We ran PBE on SmNd2CoSi2 (Pnma) and found that its volume is 23.5 Å³/atom.
When Sn2Si3CGe4 (R3m) (under 4 GPa) is calculated with GFN1-xTB (tight binding), the volume is 20.9 Å³/atom.
We ran PBEsol on NiAs-type SnCu (under 6 GPa) and found that its volume is 17.3 Å³/atom. In experiments on SnCu (P63/mmc) at ambient pressure, the volume is 19.33 Å³/atom (diffraction).
When TaNb2W3C5 (Cm) is calculated with MACE-MPA-0 (machine-learned potential), the volume is 11.8 Å³/atom.
We ran PBE on Ba2InSbO6 (R-3) and found that its volume is 14.7 Å³/atom.
We ran SevenNet-l3i5 (machine-learned potential) on ZrWAl6 (C2/m) (-1% (001) biaxial strain) and found that its volume is 16.1 Å³/atom.
When Ta2MoGeSi5 (Cm) is calculated with PBEsol, the volume is 14.3 Å³/atom.
When GaBAsSb (R3m) is calculated with PBEsol, the volume is 20.4 Å³/atom.
We ran PET-MAD-S 1.6 (machine-learned potential) on IrPt3Ge2Si2 (Pm) (+1% (001) biaxial strain) and found that its volume is 15.8 Å³/atom.
When In4AsN3 (P-43m) (-0.75% uniaxial strain along [001]) is calculated with GFN1-xTB (tight binding), the volume is 19.4 Å³/atom.
We ran PET-MAD-S 1.6 (machine-learned potential) on InGa2AlAs4 (Pm) (uniaxial strain ε = +0.8% along [010]) and found that its volume is 24.3 Å³/atom.
When Sc2GeSiO7 (Cm) (+2.4% biaxial strain in the (010) plane) is calculated with rigid-ion Morse (force field), the volume is 12.4 Å³/atom.
We ran SevenNet-l3i5+D3(BJ) (machine-learned potential) on cubic SrTiO3 (Pm-3m) (-0.5% (001) biaxial strain) and found that its volume is 11.9 Å³/atom. Experimentally, unstrained SrTiO3 (Pm-3m) has a volume of 11.85 Å³/atom (diffraction).
When Hf2WVO8 (Cmmm) is calculated with LDA, the volume is 11.4 Å³/atom.
When Y2CdP2Br2 (R3m) is calculated with PET-OMat-S (machine-learned potential), the volume is 30.0 Å³/atom.
When Al6P5As (P3m1) is calculated with PBEsol, the volume is 20.9 Å³/atom.